Computed values

| Formula | Space group | Functional | Calculated energy gap [eV] | measured |
|---|---|---|---|---|
| InGaN2 | P3m1 | B3LYP | 1.83 | In0.5Ga0.5N (alloy, wurtzite, P63mc): band gap 1.75 eV (film, 295 K, optical absorption) |
| TaCrC2 | R-3m | WC | 0.00 | - |